r²SCAN predicts that BaIrSi (space group Cmce) has an average volume per atom of 26.4 Å³ per atom.
r²SCAN predicts that InPt2Mg6 (space group #71) has an average volume per atom of 20.4 Å³ per atom.
r²SCAN predicts that NpPb3Li2S6 (space group #12) has an average volume per atom of 23.7 Å³ per atom.
Measurements on Ga3Lu (Pm-3m) find a volume of 18.11 Å³/atom (diffraction). r²SCAN predicts that L12 Ga3Lu has an average volume per atom of 18.0 Å³ per atom.
r2SCAN+rVV10 gives CCl2F2 (space group #43) an average volume per atom of 18.8 Å³ per atom.
r²SCAN gives Ru2WP (space group #123) an average volume per atom of 13.4 Å³ per atom.
r2SCAN+rVV10 gives CuAuGa2Te4 (space group I-4) an average volume per atom of 28.2 Å³ per atom.
In experiments on RuCaO3 (Pnma), the volume is 11.29 Å³/atom (diffraction). r²SCAN predicts that RuCaO3 (space group #148) has an average volume per atom of 12.5 Å³ per atom.
r²SCAN gives IrCoTiSc (space group #216) an average volume per atom of 15.2 Å³ per atom.
r²SCAN predicts that Zn4ZrY (space group #216) has an average volume per atom of 17.8 Å³ per atom.
As measured, Na2Cu2(P2O7)F2 (C2/c) has a volume of 11.61 Å³/atom (120 K, diffraction). r²SCAN gives Na2Cu2(P2O7)F2 (space group C2/c) an average volume per atom of 11.6 Å³ per atom.
r2SCAN+rVV10 predicts that La2GeTe (space group R-3m) has an average volume per atom of 32.5 Å³ per atom.
r2SCAN+rVV10 gives Ag2CsI2Cl (space group #63) an average volume per atom of 36.0 Å³ per atom.
r2SCAN+rVV10 predicts that Ag2InSe3 (space group Fdd2) has an average volume per atom of 26.8 Å³ per atom.
r²SCAN predicts that Ni5HfB2 (space group #71) has an average volume per atom of 10.3 Å³ per atom.
r2SCAN+rVV10 gives GaInMnS4 (space group #160) an average volume per atom of 21.6 Å³ per atom.
r²SCAN predicts that MoW3 (space group #71) has an average volume per atom of 15.8 Å³ per atom.
r2SCAN+U+rVV10 gives MoLi2RbBr8 (space group #2) an average volume per atom of 28.9 Å³ per atom.
r²SCAN gives Ga2Ta4CN (space group #164) an average volume per atom of 13.9 Å³ per atom.
r²SCAN gives WLaGe3 (space group #194) an average volume per atom of 19.8 Å³ per atom.
r2SCAN+rVV10 predicts that Bi3Zr (space group #63) has an average volume per atom of 27.8 Å³ per atom.
r²SCAN predicts that Pt2LaGeSi (space group #129) has an average volume per atom of 18.9 Å³ per atom.
r²SCAN predicts that Cd5Rh2 (space group #55) has an average volume per atom of 18.9 Å³ per atom.
r2SCAN+rVV10 gives BaSb (space group #61) an average volume per atom of 41.6 Å³ per atom.
r²SCAN predicts that Al5Pd3Sr2 (space group #72) has an average volume per atom of 20.2 Å³ per atom.
r2SCAN+U gives CrYSeO6 (space group #163) an average volume per atom of 11.4 Å³ per atom.
r²SCAN predicts that Tm4CeN5 (space group #87) has an average volume per atom of 14.2 Å³ per atom.
r²SCAN predicts that Pt2Ni2La3Ge4 (space group #71) has an average volume per atom of 20.3 Å³ per atom.
r²SCAN gives SnGa5Zn (space group #123) an average volume per atom of 19.6 Å³ per atom.
r²SCAN gives WZnMg2N4 (space group #121) an average volume per atom of 12.6 Å³ per atom.
r²SCAN gives MnBaKH6 (space group #216) an average volume per atom of 14.0 Å³ per atom.
r²SCAN gives Co2ScAs2 (space group #129) an average volume per atom of 14.6 Å³ per atom.